formula & space group & case & theory & remark & result & observed \\
\hline
ordered Ga0.5Al0.5As0.5Sb0.5 & P3m1 & (11-20) facet, thickness t = 6.3 Å & PBEsol & - & electron affinity 4.61 eV & - \\
BP & - & (110) film, about 10 Å thick & HSE06@PBE & - & calculated band gap 1.29 eV & - \\
NiAs-type MnTe & - & - & PBE & not the ground state & volume 22.9 Å³/atom & volume = 25.20 Å³/atom (diffraction) \\
Zr2Sn2S5Se3 & Cm & neutral S vacancy (site 3 of 3), 24-atom cell, from the pure elements & LDA & doubtful & formation energy 1.57 eV & - \\